Simulation summary

We ran DD-r²SCANH on Bi2VSbO8 (space group I-4) (at 10 GPa) and found that its computed smallest direct gap is 3.640 eV.
We ran ωB97X on stannite-type CdCu2GeTe4 (+1.6% uniaxial strain along [001]) and found that its computed smallest direct gap is 4.668 eV.
We ran DFT (LDA) on cubic AlAuYLi (space group F-43m) and found that its computed smallest direct gap is 1.091 eV.
We ran LC-ωPBE on monoclinic Ge4S2SeTe (space group C2/m) (remark: doubtful) and found that its computed smallest direct gap is 3.929 eV.
We ran hybrid DFT (HSE06) on rhombohedral SnLa2MgO6 (space group R-3) and found that its computed smallest direct gap is 6.105 eV.
When tetragonal B2PAs (space group I-42d) is calculated with PBE0-1/3, the computed smallest direct gap is 3.200 eV.
When trigonal BiInSr (space group P3m1) is calculated with DFT-PBEsol, the computed smallest direct gap is 0.490 eV.
We ran PBEsol+D3 on rhombohedral CdMgSSe (space group R3m) and found that its computed smallest direct gap is 1.364 eV.
When rhombohedral BaB2GeO6 (space group R-3) (+1.5% uniaxial strain along [0001]) is calculated with DD-RSH-CAM, the computed smallest direct gap is 8.844 eV.
When orthorhombic MgSiO3 (space group Ibam) (+3.38% shear strain between [001] and [010]) is calculated with evGW0@r²SCAN, the computed smallest direct gap is 7.965 eV. In experiments on unstrained MgSiO3 (enstatite, Pbca), the band gap is 8.8 eV (300 K, normal-incidence specular reflectance).
We ran HSE12s+SOC on orthorhombic Ga3BP3As (space group Amm2) and found that its computed smallest direct gap is 1.651 eV.
We ran r²SCAN+rVV10 on GaBNAs (space group P-6m2) (+1% biaxial strain in the (0001) plane) and found that its computed smallest direct gap is 0.503 eV.
When Rb2AuH5 (space group I4mm) is calculated with hybrid DFT (HSE06), the computed smallest direct gap is 2.584 eV.
We ran r²SCAN+D4 on monoclinic RbHS (space group P21/m) and found that its computed smallest direct gap is 3.709 eV.
We ran r²SCAN+rVV10+SOC on trigonal Pb6STe5 (space group P-3m1) (remark: doubtful: the gap is so narrow that the bands may be crossed or inverted) and found that its computed smallest direct gap is 0.036 eV.
We ran hybrid DFT (HSE06) on rhombohedral Sr2AsI (space group R-3m) and found that its computed smallest direct gap is 2.362 eV.
We ran r²SCAN+D3(BJ)-ATM on orthorhombic Rb4HCl3 (space group Cmmm) (at 4 GPa) and found that its computed smallest direct gap is 4.629 eV.
We ran hybrid DFT (HSE06) on hexagonal SiC (space group P-6m2) (-2% uniaxial strain along [0001]) and found that its computed smallest direct gap is 2.764 eV. Experiment gives unstrained SiC (3C, F-43m) a smallest direct gap of 6.0 eV (298 K).
When ScAlN2 (space group P4/mmm) (at 6 GPa) is calculated with DFT (r2SCAN), the computed smallest direct gap is 1.086 eV.
When rhombohedral Zn4MgSSe4 (space group R3m) (at 1.5 GPa) is calculated with HLE16, the computed smallest direct gap is 2.903 eV.
When tetragonal Al2S2Te (space group I41md) is calculated with DFT (r2SCAN), the computed smallest direct gap is 3.265 eV.
When YPb2NbO6 (space group C2/m) is calculated with M06-SX, the computed smallest direct gap is 3.502 eV.
We ran M08-SO on orthorhombic WO2Cl2 (space group Pmc21) (-2% biaxial strain in the (100) plane) and found that its computed smallest direct gap is 5.585 eV. When unstrained WO2Cl2 (Cc) is measured, the band gap is 2.8 eV (UV-vis diffuse reflectance).
We ran DFT-PBEsol on calcium ferrite-type Al2CaO4 and found that its computed smallest direct gap is 4.822 eV.
We ran SCAN+rVV10 on cubic AuK3CsCl3 (space group Pm-3m) (+3% biaxial strain in the (111) plane, other dimensions held) and found that its computed smallest direct gap is 4.384 eV.
We ran HSEsol on PbCd2SeTe2 (space group Cm) (-0.75% uniaxial strain along [010]) and found that its computed smallest direct gap is 2.092 eV.
We ran GAM on hexagonal AlRbSi (space group P-6m2) and found that its computed smallest direct gap is 0.847 eV.
When tetragonal Ga3P2As (space group I-4m2) is calculated with DFT-PBEsol, the computed smallest direct gap is 1.265 eV.
When rhombohedral MgTe (space group R-3m) (+0.5% biaxial strain in the (0001) plane) is calculated with DD-r²SCANH, the computed smallest direct gap is 3.552 eV. In experiments on unstrained MgTe (F-43m), the band gap is 3.5 eV (quoted in the Experimental column of Table 1).
When rhombohedral InSc2La2N5 (space group R3m) is calculated with rVV10, the computed smallest direct gap is 0.722 eV.
When tetragonal Sr2IBr3 (space group P-4m2) (on the lattice of Ba2IBr3) is calculated with hybrid DFT (HSE06), the computed smallest direct gap is 4.581 eV.
When cubic GaAuHf (space group F-43m) (+3% biaxial strain in the (001) plane, other dimensions held) is calculated with hybrid DFT (HSE06), the computed smallest direct gap is 1.164 eV.